| Formula | Symmetry | System | Theory | Remark | Ionization energy [eV] | measured |
|---|---|---|---|---|---|---|
| ordered Hf<sub>0.5</sub>Ti<sub>0.5</sub>O<sub>2</sub>(001) surface | C2/m | 6.5 Å film | r2SCAN | - | 6.98 | - |
| ordered ZnSe<sub>0.5</sub>Te<sub>0.5</sub>(11-20) surface | P3m1 | 8.2 Å film | LAK | - | 5.68 | - |
| bismuth telluride (Bi<sub>2</sub>Te<sub>3</sub>) | R-3m | sheet, 1 layer | PBE+D3 | - | 5.25 | Bi2Te3 (R-3m): ionisation energy 5.3 eV (photoemission threshold) |
| trigonal lithium niobate(11-20) surface | - | 5.1 Å film | PBEsol | - | 6.37 | - |
| zinc-blende ZnS(110) surface | - | 3.8 Å film | HSE06+D3(BJ) | - | 6.76 | ionisation energy 7.5 eV ((110) face, photoemission) |
| HfO2 | P42/nmc | (100) surface, 3.6 Å film | HSE06@PBE | - | 7.23 | - |
| half-Heusler titanium cobalt antimonide(110) surface | - | 6.2 Å film | r2SCAN | - | 4.33 | - |
| wurtzite gallium arsenide(11-20) surface | - | 8.0 Å film | PBEsol | - | 5.23 | GaAs (F-43m): ionisation energy 5.4 eV |
| ordered W<sub>0.5</sub>Mo<sub>0.5</sub>Se<sub>0.5</sub>Te<sub>1.5</sub> | Pm | sheet, 3 layers | r2SCAN+rVV10 | doubtful | 5.20 | - |
| GeAsSe | - | neutral Se-site vacancy in a sheet, 24-atom cell | HSE06 | doubtful | 6.19 | - |
| ordered In<sub>0.6</sub>Ga<sub>0.4</sub>As(100) surface | I-4m2 | 4.3 Å film | PBE | - | 5.04 | - |
| strontium sulfite (SrSO<sub>3</sub>) | P2<sub>1</sub>/m | (010) face, 10.5 Å film | HSE06@PBE | - | 6.83 | - |
| Tl<sub>3</sub>AsSe<sub>2</sub>S(010) surface | Cm | 14.4 Å film | MS2 | - | 4.72 | - |
| hexagonal tungsten trioxide(11-20) surface | P6/mmm | 12.4 Å film | HSE06 | - | 7.28 | - |
| ZnSiSb<sub>2</sub>(11-20) surface | P3m1 | 8.6 Å film | LDA | - | 4.66 | - |
| ordered GaTe<sub>0.5</sub>S<sub>0.5</sub> | - | sheet | r2SCAN | - | 5.82 | - |
| ordered Hf<sub>0.5</sub>Zr<sub>0.5</sub>O<sub>2</sub>(001) surface | P2<sub>1</sub>/c | 10.8 Å film | SCAN | - | 6.85 | - |
| InTaS2Se2 | P21/c | (001) surface, 12.7 Å film | PBE | - | 5.82 | - |
| orthorhombic germanium monosulfide | - | sheet, 2 layers | LDA | - | 5.10 | GeS (orthorhombic layered, Pnma): ionisation energy 5.74 eV (XPS) |
| CdZnSeTe | R3m | (11-20) surface, 6.6 Å film | PBE | - | 5.46 | - |
| BiSbSeTe<sub>2</sub> | - | Zn on the Sb site in a sheet, 14.3% Zn | HSE06 | doubtful | 5.67 | - |
| Ga<sub>6</sub>Te<sub>3</sub>Se<sub>2</sub>S | - | sheet | PBE | doubtful | 5.58 | - |
| LaLuO3 | Pnma | (001) surface, 11.6 Å film | PBE+D3(BJ) | - | 4.76 | - |
| SiSn | Pmm2 | (100) surface, 6.4 Å film, hydrogen-capped | HSE06 | - | 5.10 | - |
| ordered GaP<sub>0.25</sub>As<sub>0.75</sub>(010) surface | Cm | 4.0 Å film | LDA | - | 5.43 | - |
| InGaTe<sub>5</sub>(100) surface | I-4 | 7.9 Å film | PBEsol | - | 5.31 | - |
| β-germanium nitride(0001) surface | P6<sub>3</sub>/m | 6.2 Å film | PBE | - | 6.21 | - |
| ordered CdS<sub>0.5</sub>Se<sub>0.5</sub>(11-20) surface | R3m | 8.4 Å film | rev-vdW-DF2 | - | 5.96 | - |
| TlBS<sub>3</sub>(010) surface | P2<sub>1</sub>/c | 5.9 Å film | LDA | - | 4.91 | - |
| thenardite (Na2SO4) | Fddd | (010) surface, 7.1 Å film | WC | - | 6.07 | - |
| chalcopyrite-type zinc tin phosphide(110) surface | - | 7.9 Å film | HSE06@PBE | - | 5.60 | ZnSnP2 (I-42d): ionisation energy 5.2 eV |
| ordered InAs<sub>0.5</sub>Sb<sub>0.5</sub>(11-20) surface | P3m1 | 4.4 Å film | RPBE | - | 5.02 | - |